formula; space group; case; method; result; observed
NbW₃Se₇Te; P3m1, trigonal; -; GFN1-xTB (tight binding); near-Fermi-level density of states (DOS, window half-width ≈ 0.4 eV) 0.359 states/eV per atom; -
intermetallic VAu; P2₁/m, monoclinic; (010) surface, 8.2 Å thick; r2SCAN+SOC; near-Fermi-level density of states (DOS, window half-width ≈ 0.2 eV) 0.726 states/eV per atom; -
InAlB2N4; Pm; neutral B vacancy (site 1 of 2), 32-atom cell; DFT (r2SCAN); "theoretical max. energy gap near EF 1.927 eV; theoretical HOMO-LUMO gap 0.000 eV"; -
Mn2CoPtNi2Al2; P-4m2; Fe substituting for Mn, 1 in 8; DFT (PBEsol); "near-Fermi-level density of states (DOS, window half-width ≈ 0.4 eV) 0.546 states/eV per atom; spin polarisation near the Fermi level -2.90 %; total magnetic moment per cell 32.86 μB; maximum site-projected spin moment 3.190 μB"; -
Ag₂In₂SiSe₆; Cc, monoclinic; In-site Ga (site 1 of 2), 1 in every 8 substituted; hybrid DFT (HSE06); "theoretical max. energy gap near EF 1.481 eV; theoretical HOMO-LUMO gap 1.481 eV"; undoped Ag2In2SiSe6 (Cc): band gap 1.76 eV (100 K, optical absorption edge)
Ag₂AuGaF₆ (silver gold gallium fluoride); C2/m, monoclinic; -; SevenNet-l3i5 (machine-learned potential); incompressibility 42 GPa; -
BaOs₄Sb₁₂ skutterudite; -; neutral vacancy on the Os sublattice, 34-site supercell; SCAN+rVV10; near-Fermi-level density of states (DOS, window half-width ≈ 0.4 eV) 0.438 states/eV per atom; -
Pd₄Zn₂SnGe (palladium zinc tin germanide); P4/mmm, tetragonal; Zn-site Ni (8-fold site), 1 in every 8 substituted; DFT (r2SCAN); near-Fermi-level density of states (DOS, window half-width ≈ 0.4 eV) 0.398 states/eV per atom; -